At the r²SCAN+rVV10 level, SrAlSiH (P3m1) shows a volume of 18.9 Å³ per atom.
According to DFT-r2SCAN, Mg26CrO27 (I4/mmm) has a volume of 9.3 Å³ per atom.
At the DFT-r2SCAN level, ScAu2 (I4/mmm) shows a volume of 18.3 Å³ per atom.
At the r²SCANh level, ScGa15N16 (P3m1) shows a volume of 11.5 Å³ per atom.
According to DFT-r2SCAN, Cu26Au (Fm-3m) has a volume of 11.7 Å³ per atom.
According to r²SCAN+rVV10, ReB2-type OsB2 has a volume of 9.0 Å³ per atom. As measured, OsB2 (Pmmn) has a volume of 9.14 Å³/atom (diffraction).
At the DFT-r2SCAN level, Ca2MgIr2 (Immm) (NM calculation) shows a volume of 21.4 Å³ per atom.
At the r²SCAN+rVV10 level, Ce2SbTe (P4/mmm) shows a volume of 33.2 Å³ per atom.
At the DFT-HSE06 level, NaLuS2 (R-3m) shows a volume of 21.9 Å³ per atom. As measured, it has a volume of 21.49 Å³/atom (293 K, diffraction).
At the r²SCAN+rVV10 level, Y2AsSe (P4/mmm) shows a volume of 24.0 Å³ per atom.
At the DFT-r2SCAN level, BiPO4 (P21/m) shows a volume of 13.6 Å³ per atom. When it is measured, the volume is 13.44 Å³/atom (diffraction).
At the DFT-r2SCAN level, YMg2Ga2 (P4/mmm) shows a volume of 21.3 Å³ per atom.
According to r²SCAN+rVV10, La2AsSe (P4/mmm) has a volume of 28.7 Å³ per atom.
At the DFT-r2SCAN level, Ca15CuS16 (I4/mmm) shows a volume of 22.7 Å³ per atom.
According to r²SCAN+rVV10, antiperovskite Ba3SnO (Pm-3m) has a volume of 32.1 Å³ per atom. In the lab, it shows a volume of 32.34 Å³/atom (diffraction).
According to r²SCAN+rVV10, AlB2-type VB2 has a volume of 7.7 Å³ per atom. In the lab, it shows a volume of 7.82 Å³/atom (diffraction).
According to r²SCAN+rVV10, Ti3SnB (Pm-3m) has a volume of 15.8 Å³ per atom.